Calculated properties

DFT (r2SCAN) run on Pb3CGe2 (P-4m2, No. 115) finished: atomic volume = 27.2 Å3/atom
PET-OMAD-S (machine-learned potential) run on NbRuIrCu (Pmmm), +2.4% biaxial strain in the (001) plane finished: strain energy per atom = 16.81 meV atom⁻¹, average in-plane stress (tensile positive) = 7.728 GPa
DFT (r2SCAN) run on ordered In0.5Al0.5As0.5Sb0.5 (P4/mmm, No. 123) finished: mass per unit volume = 5.987 g/cm3, avg. NN distance r_NN = 2.856 Å, lattice parameter along the a axis = 4.039 Å, c-axis lattice parameter = 5.754 Å, average Al-site bond length (6 nearest neighbors) = 2.863 Å
hybrid DFT (HSE06) run on YTaN2O (P4mm) (remark: doubtful) finished: directionally averaged hole effective mass (harmonic mean) = 0.625 mₑ
hybrid DFT (HSE06) run on ordered Zn1.5Cd0.5SnO3 (P4mm, No. 99) (remark: doubtful: it includes the strain energy of another functional's geometry) finished: formation energy = -1.01 eV per atom
PET-MAD-S 1.6+D3(BJ) (machine-learned potential) run on ordered BiGaSe2Te0.25S0.75 (Pm, No. 6) finished: lowest Γ-point phonon frequency excluding acoustic modes (imaginary reported as negative) = 17.62 cm-1
DFT (r2SCAN) run on ordered Cd0.8Zn0.2S (R3m, No. 160), +2.4% biaxial strain in the (0001) plane, other dimensions held finished: avg. NN distance r_NN = 2.517 Å, min. Cd–1NN distance = 2.565 Å, longest Cd–neighbour distance in the first coordination sphere = 2.577 Å
HSE12s run on La2Ru3CoPb4 (P-4m2) finished: D(E) averaged from about 0.2 eV below to about 0.2 eV above E_F = 0.414 states/eV per atom
AM05 run on NiCo4Ge2 (R-3m, No. 166), +1.5% biaxial strain in the (0001) plane finished: net magnetization = 0.29 μ_B/atom
r2SCAN+D3(BJ) run on ZrTeSe (P-3m1), on the lattice of PdTeSe finished: D(E) averaged from about 0.4 eV below to about 0.4 eV above E_F = 0.308 states/eV per atom, G_VRH = 24.52 GPa, Young's modulus (Voigt–Reuss–Hill average) = 66.56 GPa, c11 = 149.8 GPa, c12 = 85.37 GPa, c13 = 151.9 GPa
hybrid DFT (HSE06) run on GeAs4STe6 (P-3m1, No. 164) finished: calculated lowest direct bandgap = 0.587 eV
DFT (PBEsol) run on copper aluminum disulfide (Cm, No. 8) finished: atomic volume = 18.2 Å3/atom; vs expt.: CuAlS2 (I-42d): volume = 18.57 Å³/atom (diffraction)
hybrid DFT (HSE06) run on Zr2Pt2GaBi (I-42d, No. 122), +2% biaxial strain in the (110) plane, other dimensions held finished: avg. NN distance r_NN = 2.703 Å, min. Zr–1NN distance = 2.666 Å, longest Zr–neighbour distance in the first coordination sphere = 3.338 Å
DFT (r2SCAN) run on PbNiBiF (P4/nmm), +1.5% uniaxial strain along [001], other dimensions held finished: optical reflectivity at a wavelength of 589 nm = 48.44 %, index of refraction at 589 nm = 3.019, k at 589 nm = 2.696, index of refraction at 193 nm = 1.058, k at 193 nm = 1.709
SevenNet-l3i5+D3(BJ) (machine-learned potential) run on nevskite (bismuth monoselenide) (P-3m1, No. 164) finished: atomic volume = 29.2 Å3/atom; vs expt.: BiSe (Fm-3m): volume = 26.87 Å³/atom (diffraction)
hybrid DFT (HSE06) run on Ni3In (P63/mmc), -2.4% uniaxial strain along [0001] finished: calculated band gap = 0.00 eV; vs expt.: unstrained Ni3In (P63/mmc): band gap = 0 eV (a metal, no gap)
PET-MAD-S 1.6 (machine-learned potential) run on Ir5Ge (C2/m, No. 12) (remark: without LO-TO splitting) finished: highest Γ-point phonon frequency = 201 cm-1
r2SCAN+rVV10 run on Ti2Ta2AgCu5 (P4mm, No. 99) finished: D(E) averaged from about 0.2 eV below to about 0.2 eV above E_F = 0.591 states/eV per atom, spin polarisation of the electronic states near the Fermi level = 5.44 %, highest spin magnetic moment among all atomic sites = 0.350 Bohr magnetons
DFT (r2SCAN) run on Na5PO4Te (P4/nmm, No. 129) finished: electron band mass = 0.38 mₑ
DFT (r2SCAN) run on ordered PbS0.25Se0.75 (Cmmm, No. 65) finished: formation energy = -0.68 eV per atom
hybrid DFT (HSE06) run on ordered K2Au2Sn0.5Ge0.5 (C2, No. 5) finished: D(E) averaged from about 0.2 eV below to about 0.2 eV above E_F = 0.185 states/eV per atom
DFT (PBEsol) run on Fe7Ni (I4/mmm, No. 139) (remark: without LO-TO splitting) finished: highest Γ-point phonon frequency = 303 cm-1
DFT (r2SCAN) run on V2CuGa (Ama2, No. 40) (remark: doubtful) finished: D(E) averaged from about 0.2 eV below to about 0.2 eV above E_F = 0.857 states/eV per atom
DFT (PBEsol) run on CrAl (Fd-3m, No. 227), +3% biaxial strain in the (110) plane, other dimensions held finished: highest spin magnetic moment among all atomic sites = 1.721 Bohr magnetons, magnetocrystalline anisotropy energy (positive for an easy axis) = -0.002 meV atom⁻¹, magnetocrystalline anisotropy constant K (K > 0 for an easy axis) = -0.027 MJ/m³, orbital moment of the most magnetic element = -0.007 Bohr magnetons, strain energy per atom = 20.79 meV atom⁻¹